DFT results

wurtzite GaAs; DFT-PBEsol; average volume per atom 23.0 Å3/atom; vs experiment: GaAs (F-43m): volume = 22.59 Å³/atom (diffraction)
413 MAX phase Ti4AlN3, (0001)-plane biaxial strain: +0.8%; DFT-PBEsol; unit cell dimension a 2.989 angstrom; unit-cell edge length c 23.15 angstrom; ρ 4.829 g/cm^3; nearest-neighbor distance averaged over all atoms 2.172 angstrom; distance from titanium to the closest atom in its first coordination shell 2.057 angstrom; maximum first-shell bond length around titanium 2.126 angstrom; vs experiment: unstrained Ti4AlN3 (P63/mmc): a = 2.99, c = 23.37 Å, density = 4.76 g/cm³ (theoretical density from lattice parameters)
RuNiCo2 [P4/mmm]; LAK; electronic DOS in a window of about ±0.2 eV centered on the Fermi energy 0.825 states/eV per atom; Fermi velocity averaged over the Fermi surface 3.398 10⁵ m/s; spin polarization near the Fermi level -61.37 %; largest local magnetic moment (spin contribution) 2.112 Bohr magnetons
TiSn2S2Se4 [P3m1], [11-20] axis strained uniaxially by +2%; PBE+D3(BJ); unit cell dimension a 3.682 angstrom; unit-cell edge length c 17.60 angstrom; ρ 5.285 g/cm^3; nearest-neighbor distance averaged over all atoms 2.612 angstrom; distance from sulfur to the closest atom in its first coordination shell 2.575 angstrom; maximum first-shell bond length around sulfur 2.603 angstrom
Au4AgIn2Sn [Pmm2], [100] axis strained uniaxially by -0.75%; PET-OMAD-S (machine-learned potential); strain-induced change in total energy 0.087 meV per atom; σ_uniaxial (tensile > 0) -0.179 GPa
CuFeH4 [Cmmm]; DFT-PBEsol; electronic DOS in a window of about ±0.2 eV centered on the Fermi energy 0.431 states/eV per atom; spin polarization near the Fermi level -65.45 %; largest local magnetic moment (spin contribution) 1.546 Bohr magnetons
InI3, sheet; PBE0@PBE; conduction band minimum below the vacuum level 3.87 eV
Zr4AlSiC2 [Pm], P = 20 GPa; PET-OMAD-S (machine-learned potential); average volume per atom 14.2 Å3/atom
LiH [Fm-3m], +3.6% shear deformation between [110] and [001]; DFT-PBE; strain-induced change in total energy 1.598 meV per atom; shear stress τ 1.765 GPa
ScP2S4Br [P4/mmm]; DFT-PBEsol; computed VBM–CBM gap 0.00 eV
ordered Mg0.25Cd0.25Zn0.5Te [Cm]; HSE06@PBE; computed VBM–CBM gap 2.00 eV
Hf2ZrS3Se3 [P3m1], +1.5% equibiaxial strain in (0001), other strain components zero; r2SCAN+D3(BJ); nearest-neighbor distance averaged over all atoms 2.614 angstrom; distance from hafnium to the closest atom in its first coordination shell 2.552 angstrom; maximum first-shell bond length around hafnium 2.677 angstrom
RuFeP6O18 [P-1]; PBE+U; magnetic moment 0.15 μB/atom
Mg2TiGeO6 [R3]; DFT-PBEsol; average electron effective mass 1.36 mₑ
TiPN3 [Amm2]; GW (G0W0 from PBEsol); computed VBM–CBM gap 1.77 eV
lithium niobite (LiNbO2), (11-20)-plane biaxial strain: +2%; HSE06@PBE; computed VBM–CBM gap 2.21 eV
K2Ca2AsSb [P4mm]; DFT-PBE; average volume per atom 36.7 Å3/atom
IrSi [P213]; PET-MAD-S 1.6 (machine-learned potential); bulk modulus B 213 GPa
ScGa2Al2N5 [R3m], at 5 GPa; DFT-PBEsol; unit cell dimension a 3.160 angstrom; unit-cell edge length c 39.07 angstrom; ρ 4.547 g/cm^3; nearest-neighbor distance averaged over all atoms 1.916 angstrom; distance from nitrogen to the closest atom in its first coordination shell 1.876 angstrom; maximum first-shell bond length around nitrogen 2.099 angstrom
TaNbC2 [Imma]; DFT-PBEsol; relative energy vs. R-3m ordering 0.532 meV per atom
Mg2ScGa3O8 [Cm], (001)-plane biaxial strain: +1.5%; DFT (LDA); average electron effective mass 0.29 mₑ
Hf2ZrNbN4 [Cmmm]; PET-OMAD-S (machine-learned potential); lowest Γ-point phonon frequency excluding acoustic modes (imaginary reported as negative) 61.73 cm⁻¹
Al2Au [Fm-3m], in the Al2Cu lattice; DFT-PBEsol; nearest-neighbor distance averaged over all atoms 2.481 angstrom; mean Au-site bond distance (CN = 8) 2.481 angstrom
ordered Cd0.25Hg0.25Zn0.5S [P3m1]; DFT-HSE06; computed VBM–CBM gap 1.73 eV
ordered HgS0.6Se0.4 [I-4m2]; Stillinger-Weber (force field); bulk modulus B 61 GPa
Nb2InC MAX phase [P63/mmc]; optB88-vdW; electronic DOS in a window of about ±0.2 eV centered on the Fermi energy 0.447 states/eV per atom
Au4In7Bi [Amm2], (100)-plane biaxial strain: +1.6%; DFT-PBE; average volume per atom 25.8 Å3/atom
InBPSb [R3m]; DFT-PBE; speed of sound (shear waves, polycrystal) 2.929 km/s; elastic Debye temperature θ_D 343.1 K
PtPd3Si4 [R3]; DFT-r2SCAN; ΔE_f -0.32 eV/atom
ordered Hf0.25Zr0.25Ti0.5O2 [I-4], +1.5% equibiaxial strain in (001), other strain components zero; DFT-PBE; strain-induced change in total energy 7.364 meV per atom; ⟨σ_∥⟩ (tension positive) 7.461 GPa
SnGe10Si [Pm]; DFT-r2SCAN; average volume per atom 23.5 Å3/atom
Li2TaNbO6 [P4/mmm]; DFT-PBEsol; lowest Γ-point phonon frequency excluding acoustic modes (imaginary reported as negative) -233.6 cm⁻¹; average high-frequency dielectric constant 5.723; long-wavelength refractive index n_∞ averaged over polarisation directions 2.392; linear birefringence (e-ray index minus o-ray index) -0.002